ordered Cs<sub>0.25</sub>K<sub>0.25</sub>Rb<sub>0.5</sub>LiTe (No. 107), -1.5% biaxial strain in the (001) plane | HLE16 | orientationally averaged electronic relative permittivity ε<sub>r</sub>,∞ 3.573 | n<sub>∞</sub> (orientational average) 1.890 | birefringence (n<sub>e</sub> − n<sub>o</sub>) -0.074
In3Al2P5 (Imm2) | DFT-PBEsol | V/N 23 A^3/atom
ordered MgSe<sub>0.5</sub>S<sub>0.5</sub> (No. 123), 3 + 3 superlattice | PET-OMat-S (machine-learned potential) | directionally averaged lattice thermal conductivity κ<sub>L</sub> at 300 K 5.145 W/m-K | lattice thermal conductivity perpendicular to the c axis at 300 K 5.427 W/m-K | κ<sub>ph</sub> ∥ c at 300 K 4.579 W/m-K | Tr(κ<sub>L</sub>)/3 at 300 K with zero isotopic mass variance 5.240 W/m-K
CsMgAuTe<sub>2</sub> (No. 67) | DFT-r2SCAN | static dielectric constant κ 9
Ba<sub>2</sub>TiTaO<sub>6</sub> (No. 225) | SevenNet-0 (machine-learned potential) (remark: without LO-TO splitting) | highest Γ-point phonon frequency 641 cm^-1
TaAs (No. 71), on the lattice of TaSi | MN15-L | density of electronic states g(E) within roughly 0.2 eV on either side of the Fermi level 0.568 states/eV per atom | average v<sub>F</sub> 5.343 10⁵ m/s
SrBiBS4 (C2/m), +1.2% biaxial strain in the (100) plane | DFT-HSE06 | theoretical smallest valence-to-conduction band gap at the same k-point 2.732 eV
ScZnAlO<sub>4</sub> (No. 160), -1.2% uniaxial strain along [0001] | DFT-PBEsol | V/N 11 A^3/atom
ordered Cd<sub>0.5</sub>Hg<sub>0.25</sub>Zn<sub>0.25</sub>Se (No. 25) | Stillinger-Weber (force field) | V/N 26 A^3/atom
ferroelectric LiTaO3 (R3c), +3% uniaxial strain along [0001], other dimensions held | DFT-HSE06 | theoretical VBM–CBM gap 4.8 eV [experiment: unstrained LiTaO3 (R3c): band gap 4.7 eV]
CsBeBrCl<sub>2</sub> (No. 9), +1.2% uniaxial strain along [100] | DFT-HSE06 | theoretical smallest valence-to-conduction band gap at the same k-point 6.433 eV
Al<sub>3</sub>AsSb<sub>2</sub> (No. 156), at 2 GPa | PET-OMAD-S (machine-learned potential) | V/N 26 A^3/atom
Cd<sub>2</sub>Zr<sub>3</sub>O<sub>8</sub> (No. 12) | PET-MAD-S 1.6 (machine-learned potential) | V/N 14 A^3/atom
Hf<sub>4</sub>Cr (No. 87), on the lattice of Ta4Cr | DFT-r2SCAN | lowest Γ-point phonon frequency excluding acoustic modes (imaginary reported as negative) 44.78 cm^-1
CsHS (No. 11) | DFT-r2SCAN | V/N 31 A^3/atom
CdI2-type SiS<sub>2</sub> | PET-OMat-S+D3(BJ) (machine-learned potential) | V/N 18 A^3/atom [experiment: SiS2 (I-42d): volume 21.34 Å³/atom (diffraction)]
NiAu<sub>4</sub>Ag (No. 123) | BEEF-vdW | density of electronic states g(E) within roughly 0.2 eV on either side of the Fermi level 0.481 states/eV per atom | shear modulus (VRH average) 27.35 GPa | VRH Young's modulus 75.93 GPa | C<sub>11</sub> 142.7 GPa | C<sub>12</sub> 88.13 GPa | C<sub>13</sub> 107.9 GPa
Ni<sub>2</sub>CuAg<sub>5</sub> (No. 10) | PET-OMat-S (machine-learned potential) | bulk elastic modulus 111 GPa
SnO<sub>2</sub> (No. 61) | PET-OMat-S (machine-learned potential) | V/N 13 A^3/atom [experiment: SnO2 (P42/mnm): volume 11.92 Å³/atom (diffraction)]
CrGaNb<sub>2</sub>O<sub>8</sub> (No. 12) | DFT-r2SCAN | V/N 13 A^3/atom
Ti<sub>3</sub>Ir<sub>2</sub>NiInAl<sub>2</sub> (No. 38) | DFT-HSE06 | V/N 15 A^3/atom
Cu<sub>2</sub>SiS<sub>2</sub>Se (No. 44) | DFT-HSE06 | E<sub>f</sub> -0.5 eV atom⁻¹
ZrSiC<sub>2</sub> (No. 186) | DFT-r2SCAN | effective mass of electrons 0.25 mₑ
RhPt<sub>2</sub>Al<sub>3</sub> (No. 123) | HSE12 | density of electronic states g(E) within roughly 0.4 eV on either side of the Fermi level 0.258 states/eV per atom